Calculated properties

MgZnO2 [P4/mmm] by PET-MAD-S 1.6 (machine-learned potential) → average lattice thermal conductivity at 300 K 17.45 W/(m·K), phonon thermal conductivity κ<sub>ph</sub> in the plane normal to c at 300 K 19.04 W/(m·K), c-axis component of the lattice thermal conductivity tensor at 300 K 14.28 W/(m·K), mean κ<sub>lat</sub> of the monoisotopic crystal at T = 300 K 17.95 W/(m·K)
ordered In<sub>0.25</sub>Al<sub>0.75</sub>As [Pmm2] by PET-OMAD-S+D3(BJ) (machine-learned potential) → average lattice thermal conductivity at 300 K 15.96 W/(m·K), mean κ<sub>lat</sub> of the monoisotopic crystal at T = 300 K 15.97 W/(m·K)
ordered Si<sub>0.5</sub>Sn<sub>0.5</sub> [P-6m2], +2% biaxial strain in the (0001) plane by PET-OMAD-S (machine-learned potential) → average lattice thermal conductivity at 300 K 32.35 W/(m·K), phonon thermal conductivity κ<sub>ph</sub> in the plane normal to c at 300 K 33.95 W/(m·K), c-axis component of the lattice thermal conductivity tensor at 300 K 29.15 W/(m·K), mean κ<sub>lat</sub> of the monoisotopic crystal at T = 300 K 37.64 W/(m·K)
2H-WS2 [P63/mmc], -3% uniaxial strain along [1-100] by PET-OMAD-S+D3(BJ) (machine-learned potential) → average lattice thermal conductivity at 300 K 128.9 W/(m·K), phonon thermal conductivity κ<sub>ph</sub> in the plane normal to c at 300 K 189.8 W/(m·K), c-axis component of the lattice thermal conductivity tensor at 300 K 7.006 W/(m·K), mean κ<sub>lat</sub> of the monoisotopic crystal at T = 300 K 168.0 W/(m·K); vs measured: unstrained WS2 (P63/mmc): thermal conductivity = 53 W/(m K) (bilayer), thermal conductivity = 124 W/(m K) (in the basal plane, 295 K), thermal conductivity = 2.9 W/(m K) (along c, 295 K, frequency-domain thermoreflectance)